DFT results

* Hf5In3, (110) film, ~11 Å slab cut parallel to {100} of the cubic parent structure, with Mg occupying the outermost In sites: r²SCAN work function 3.89 eV
* MgPtSn (F-43m), neutral Sn monovacancy (VSn), 24-site supercell: PBEsol (remark: doubtful) DOS within ~0.4 eV of E_F 0.465 states/eV per atom
* W2Si (I4/mcm), Ga substituting for Si, 1 in 8: AM05 DOS within ~0.4 eV of E_F 0.601 states/eV per atom
* Y2HfZrN4 (P2/m): r²SCAN+SOC DOS within ~0.4 eV of E_F 0.223 states/eV per atom
* BaCuAlSi2 (I-4m2), Zn replacing Si (ZnSi), 1 in every 10 substituted: HSE06 substitution energy 0.10 eV
* In3SbTe2 (C2/c): PBEsol DOS within ~0.4 eV of E_F 0.316 states/eV per atom
* Mn8Ga3Ge (Amm2): HSE06 (remark: doubtful: it includes the strain energy of another functional's geometry) E_mix (ref. Mn2Ge and Mn2Ga, both I4/mmm) -15.36 meV atom⁻¹
* Y3PSe2, (10-10) film, ~14 Å slab cut parallel to {211} of the cubic parent structure, with In occupying the outermost Y sites: PBEsol nearest-neighbor distance averaged over all atoms 2.762 Å, thickness d from the bottommost to the topmost atom 13.14 Å, distance from a substituted site to the nearest host atom in the film 2.740 Å
* Ca3PClI2 (P4/mmm): WC cell volume per atom 30.4 A^3/atom
* Hf2PdAu3 (P4mm): r²SCAN cell volume per atom 17.8 A^3/atom
* NbMo(111) slab (Fd-3m), 11.1 Å thick film: HISS work function 3.91 eV
* Ti3CuAl2 (P2/m), Mn substituting for Cu, 1 in 4: LDA DOS within ~0.4 eV of E_F 0.954 states/eV per atom
* SC16 GaAs (Pa-3), Mo substituting for Ga, 1 in 16: r²SCAN M_tot per cell 2.927 μ_B, largest single-site spin moment (m_max) 2.131 μ_B
* Zr3Te(110) slab (P4/mmm), 5.2 Å thick film: PBEsol surface energy 1.30 J/m²
* ordered In0.25Al0.75P0.75Sb0.25 (R3m), neutral Al monovacancy (VAl) (next to 1 P and 3 Sb), 32-site supercell, all Δμ = 0 relative to the elemental phases: AM05 (remark: doubtful: it includes the strain energy of another functional's geometry) E_form 2.05 eV
* 2H-WS2 (P63/mmc), sheet, 4 layers thick: rev-vdW-DF2 electron affinity 4.26 eV; vs experimental value: WS2 (R3m): electron affinity 3.62 eV (film, 1 layer, inverse photoemission with UPS)
* MgRhSi2(010) slab (Cmcm), 17.9 Å thick film: r²SCAN+D3(BJ)-ATM DOS within ~0.2 eV of E_F 0.225 states/eV per atom
* NbWGeSi3 (P4mm), neutral interstitial N atom (N_{i}), 24-site supercell, all Δμ = 0 relative to the elemental phases: r²SCAN E_form 2.77 eV
* NbCo (P2/m): GAM DOS within ~0.4 eV of E_F 1.194 states/eV per atom
* YbAl2Ge2 (P-3m1): HSE06 (remark: doubtful: it includes the strain energy of another functional's geometry) heat of formation -0.43 eV/atom
* Ti2V2GaS8(110) slab (Imm2), 14.5 Å thick film: r²SCAN work function 5.32 eV
* ordered YSc0.5In0.5N2 (Pmm2), neutral Sc-on-Y antisite (ScY) (site 1 of 2), 32-site supercell, all Δμ = 0 relative to the elemental phases: HSE06 (remark: doubtful: it includes the strain energy of another functional's geometry) E_form -0.27 eV
* ZrRh8Sb2 (Immm), (001) surface, 6.1 Å film: HSE06 (remark: doubtful: it includes the strain energy of another functional's geometry) surface energy 1.89 J/m²
* PbHfO3(010) slab (P21/m), 10.3 Å thick film: TASK calculated energy gap 4.08 eV; vs experimental value: bulk PbHfO3 (perovskite, Pbam): band gap 3.4 eV (optical measurement)
* Ra2AsI(11-20) slab (R-3m), 7.4 Å thick film: HSE06 calculated energy gap 0.74 eV
* ordered MoP1.5As0.5(010) slab (Cm), 9.4 Å thick film: BEEF-vdW work function 4.58 eV
* Y2NiZn(110) slab (P4/mmm), 9.7 Å thick film: PBEsol surface energy 1.18 J/m²
* ordered Hf0.5Ti2.5NbN4 (I4/mmm), Fe replacing Ti (FeTi) (site 1 of 2), 20% Fe-doped: PBEsol+DMFT largest screened d-shell local moment in the paramagnetic phase 2.436 μ_B, maximum equal-time d-shell moment 2.659 μ_B
* CoSbS3 (C2/m), sheet, 2 layers: rev-vdW-DF2 electron affinity 5.20 eV
* Pd8Cd3Ga (P1): optPBE-vdW (remark: doubtful: it includes the strain energy of another functional's geometry) heat of formation -0.36 eV/atom
* Y2ScIn2 (P4/mbm): PBEsol heat of formation -0.45 eV/atom
* CsMo3Te3, (10-10) film, approximately 9 Å thick, with Rb on the outermost Cs sites: r²SCAN (remark: doubtful) work function 3.04 eV